Calculated properties

DFT (PBEsol) predicts that rhombohedral Pt2LaSi in R-3m, No. 166 (ε_[11-20] = +2%, uniaxial) has a lattice constant a of 4.193 Å, a lattice constant c of 15.55 Å, a density of 11.57 g/cm³, a mean distance to the nearest neighbour of 2.634 Å, a shortest distance from La to its first shell of neighbours of 3.092 Å and a longest distance from La to its first shell of neighbours of 3.565 Å.
r2SCAN meta-GGA predicts that MgZnO2 in Pmmn has a lattice constant a of 2.999 Å, a lattice constant b of 4.234 Å, a lattice constant c of 11.99 Å, a density of 5.308 g/cm³, a mean distance to the nearest neighbour of 2.105 Å and a shortest distance from O to its first shell of neighbours of 2.092 Å.
DFT (PBEsol) predicts that CsCuI3 in P63/mmc has a lattice constant a of 7.732 Å, a lattice constant c of 6.767 Å, a density of 5.472 g/cm³ and a mean distance to the nearest neighbour of 2.995 Å.
DFT (PBE) predicts that hexagonal CuAg2Co in P-6m2, No. 187 has a lattice constant a of 2.758 Å, a lattice constant c of 8.994 Å, a density of 9.476 g/cm³, a mean distance to the nearest neighbour of 2.755 Å, a shortest distance from Co to its first shell of neighbours of 2.756 Å and a longest distance from Co to its first shell of neighbours of 2.758 Å.
r2SCAN+D3(BJ) predicts that Sn5ZnO6 in Pm has a lattice constant a of 6.059 Å, a lattice constant b of 3.842 Å, a lattice constant c of 8.929 Å, a density of 6.060 g/cm³, a mean distance to the nearest neighbour of 2.131 Å and a β of the conventional cell of 95.62 °.
DFT (PBEsol) predicts that PbSi5Ge6 in C2 has a lattice constant a of 12.63 Å, a lattice constant b of 5.659 Å, a lattice constant c of 7.996 Å, a density of 4.798 g/cm³, a mean distance to the nearest neighbour of 2.417 Å and a β of the conventional cell of 108.4 °.
r2SCAN meta-GGA predicts that FeSi-type AlPt has a lattice constant a of 4.878 Å, a density of 12.71 g/cm³, a mean distance to the nearest neighbour of 2.604 Å, a shortest distance from Pt to its first shell of neighbours of 2.604 Å and a longest distance from Pt to its first shell of neighbours of 2.626 Å. As measured, it has a = 4.864 Å (FeSi type (B20)) and a density of 12.8 g/cm³ (X-ray).
DFT (PBE) predicts that rhombohedral ordered In0.5Ga1.5O3 in R3, No. 146 (ε_[0001] = +1.2%, uniaxial) has a lattice constant a of 5.176 Å, a lattice constant c of 14.05 Å, a density of 6.419 g/cm³, a mean distance to the nearest neighbour of 1.977 Å, a shortest distance from In to its first shell of neighbours of 2.115 Å and a longest distance from In to its first shell of neighbours of 2.288 Å.
DFT (PBEsol) gives GaAlPAs in Pmm2 a lattice constant a of 3.937 Å, a lattice constant b of 3.938 Å, a lattice constant c of 16.65 Å, a density of 3.910 g/cm³, a mean distance to the nearest neighbour of 2.399 Å and a shortest distance from P to its first shell of neighbours of 2.380 Å.
PBE+D3(BJ) gives monoclinic Sn3MgO4 in Cm, No. 8 (ε_[001] = +1.2%, uniaxial) (remark: doubtful) a lattice constant a of 5.174 Å.
r2SCAN meta-GGA gives rhombohedral NaNbO3 (sodium metaniobate) in R3m, No. 160 a lattice constant a of 5.582 Å, a lattice constant c of 6.914 Å and a density of 4.377 g/cm³. As measured, NaNbO3 (orthorhombic, Pbcm) has a density of 4.55 g/cm³.
DFT (PBE) predicts that Mn3Al4Si2 in C2 has a lattice constant a of 4.558 Å, a lattice constant b of 7.827 Å, a lattice constant c of 12.93 Å and a β of the conventional cell of 99.90 °.
DFT (PBEsol) gives tetragonal BiVO4 (bismuth vanadium tetraoxide) in P4/nbm, No. 125 a lattice constant a of 5.586 Å, a lattice constant c of 4.796 Å, a density of 7.189 g/cm³, a mean distance to the nearest neighbour of 1.851 Å, a shortest distance from O to its first shell of neighbours of 1.732 Å and a longest distance from O to its first shell of neighbours of 1.732 Å. As measured, BiVO4 (pucherite, Pbcn) has a density of 6.57 g/cm³.
DFT (PBE) gives 2H-copper(I) gallium oxide a lattice constant a of 3.022 Å, a lattice constant c of 11.57 Å, a density of 6.001 g/cm³, a mean distance to the nearest neighbour of 1.910 Å, a shortest distance from O to its first shell of neighbours of 1.873 Å and a longest distance from O to its first shell of neighbours of 2.020 Å. As measured, CuGaO2 (R-3m) has a density of 6.034 g/cm³ (X-ray).
DFT (PBEsol) gives orthorhombic TiWO4 in Cmmm, No. 65 a lattice constant a of 6.630 Å, a lattice constant b of 6.858 Å, a lattice constant c of 2.841 Å, a density of 7.601 g/cm³ and a mean distance to the nearest neighbour of 1.971 Å.
r2SCAN meta-GGA predicts that TaTiRu2Co2 in Imm2 (-3% biaxial strain in the (010) plane) has a lattice constant a of 4.626 Å, a lattice constant b of 5.134 Å, a lattice constant c of 6.710 Å, a density of 11.44 g/cm³, a mean distance to the nearest neighbour of 2.473 Å and a shortest distance from Ru to its first shell of neighbours of 2.394 Å.
DFT (PBEsol) gives orthorhombic TaCu2TlS4 in Ama2, No. 40 (biaxial ε∥ = +1.2%, (001) plane) a lattice constant a of 7.375 Å, a lattice constant b of 18.18 Å, a lattice constant c of 5.470 Å, a density of 5.800 g/cm³, a mean distance to the nearest neighbour of 2.397 Å and a shortest distance from Tl to its first shell of neighbours of 3.083 Å. As measured, TaCu2TlS4 (Ama2) has a = 7.387, b = 18.092, c = 5.523 Å (diffraction, on the paper's own axes).
DFT (PBE) predicts that tetragonal Ni7FeMn6 in P4/mmm, No. 123 has a lattice constant a of 2.930 Å, a lattice constant c of 20.09 Å, a density of 7.664 g/cm³, a mean distance to the nearest neighbour of 2.516 Å, a shortest distance from Fe to its first shell of neighbours of 2.476 Å and a longest distance from Fe to its first shell of neighbours of 2.476 Å.
rev-vdW-DF2 predicts that 3R graphite (carbon) (biaxial ε∥ = +1.5%, (0001) plane) has a lattice constant a of 2.503 Å, a lattice constant c of 10.00 Å, a density of 2.206 g/cm³, a mean distance to the nearest neighbour of 1.445 Å, a shortest distance from C to its first shell of neighbours of 1.445 Å and a longest distance from C to its first shell of neighbours of 1.445 Å. Measurements on unstrained C (phase not stated) find a density of 3.5 g/cm³ (293 K, higher of two allotrope values). Measurements on unstrained C (rhombohedral graphite, R-3m) find a = 2.46, c = 10.061 Å (hexagonal axes, X-ray diffraction).
rev-vdW-DF2 predicts that hexagonal MoNbTe4 in P-6m2, No. 187 (biaxial ε∥ = +1.2%, (0001) plane) has a lattice constant a of 3.647 Å, a lattice constant c of 13.70 Å, a density of 7.357 g/cm³, a mean distance to the nearest neighbour of 2.775 Å, a shortest distance from Nb to its first shell of neighbours of 2.799 Å and a longest distance from Nb to its first shell of neighbours of 2.799 Å.
PBE+D3(BJ) gives hexagonal Cu2PI in P-6m2, No. 187 a lattice constant a of 4.063 Å, a lattice constant c of 18.59 Å, a density of 5.342 g/cm³, a mean distance to the nearest neighbour of 2.392 Å, a shortest distance from Cu to its first shell of neighbours of 2.281 Å and a longest distance from Cu to its first shell of neighbours of 2.702 Å.
DFT (PBEsol) predicts that antiperovskite PbSr3O in Pm-3m, No. 221 has a lattice constant a of 5.125 Å, a density of 5.997 g/cm³ and a mean distance to the nearest neighbour of 2.775 Å. Experiment gives it a = 5.15 Å (diffraction).
DFT (PBE) gives rhombohedral Si2CGe in R3m, No. 160 (biaxial ε∥ = -0.8%, (0001) plane) a lattice constant a of 3.420 Å, a lattice constant c of 18.02 Å, a density of 3.841 g/cm³, a mean distance to the nearest neighbour of 2.041 Å, a shortest distance from Si to its first shell of neighbours of 1.913 Å and a longest distance from Si to its first shell of neighbours of 2.046 Å.
PBE+D3(BJ) predicts that trigonal MoTaS2Se2 in P3m1, No. 156 has a lattice constant a of 3.290 Å, a lattice constant c of 12.31 Å, a density of 7.182 g/cm³ and a mean distance to the nearest neighbour of 2.477 Å.